First-principles data

When VO (face-centred cubic, Fm-3m) is measured, the formation enthalpy is -431.8 kJ/mol (298 K). r2SCANh predicts that VO in Pmmn has an E_f of -2.5 eV per atom.
In experiments on AgReO4 (I41/a), the formation enthalpy is -735.8 kJ/mol (evaluated thermochemical data). DFT-r2SCAN gives silver perrhenate (AgReO4) in Cmcm an E_f of -1.4 eV per atom.
DFT-r2SCAN gives Nd2PtIn in Fm-3m an E_f of -0.7 eV per atom.
DFT-HSE06 predicts that AuNa3F4 in P-3m1 has an E_f of -2.3 eV per atom.
DFT-r2SCAN gives Ru3CrY2 in P63/mmc an E_f of -0.2 eV per atom.
DFT-PBEsol gives Lu6Co6Ni16Al in Fm-3m an E_f of -0.3 eV per atom.
DFT-r2SCAN gives Rh5Ba in P6/mmm an E_f of 0.0 eV per atom.
DFT-PBE predicts that Pt3Zr3Sb4 in I-43d has an E_f of -0.8 eV per atom.
When UAs2 (P4/nmm) is measured, the formation enthalpy is -251 kJ/mol, or -0.8671 eV/atom (298 K). DFT-PBE predicts that uranium diarsenide (UAs2) in P4/nmm has an E_f of -0.7 eV per atom.
DFT-HSE06 predicts that Ba2ZnF6 in I4/mmm has an E_f of -3.5 eV per atom.
r2SCAN+rVV10 gives O'3-sodium nickelate in C2/m an E_f of -1.4 eV per atom.
DFT-r2SCAN gives NbSrF6 in Fm-3m an E_f of -3.6 eV per atom.
DFT-PBE predicts that BeTiMgB6 in P6mm has an E_f of -0.3 eV per atom.
DFT-r2SCAN predicts that Mn2Cu3O3F3 in P1 has an E_f of -1.6 eV per atom.
r2SCAN+rVV10 predicts that PbTlRbO2 in C2/m has an E_f of -1.2 eV per atom.
DFT-r2SCAN predicts that Mn3Os in Immm has an E_f of -0.1 eV per atom.
r2SCAN+D4 predicts that ordered PCl2.5I0.5Br in Cm has an E_f of -0.6 eV per atom.
DFT-r2SCAN predicts that magnesium nitride chloride (Mg2NCl) in R-3m has an E_f of -1.3 eV per atom.
DFT-r2SCAN gives NiCo2Ti in P4/mmm an E_f of -0.3 eV per atom.
DFT-r2SCAN predicts that MnCaC in P42/mmc has an E_f of 0.1 eV per atom.
r2SCAN+rVV10 predicts that YICl in P21/m has an E_f of -1.9 eV per atom.
DFT-PBE gives L12 SnPd3 an E_f of -0.5 eV per atom.
r2SCAN+rVV10 predicts that RbVSe2 in Fddd has an E_f of -1.1 eV per atom.
DFT-PBE gives MnCs2Se2 in Ibam an E_f of -1.0 eV per atom.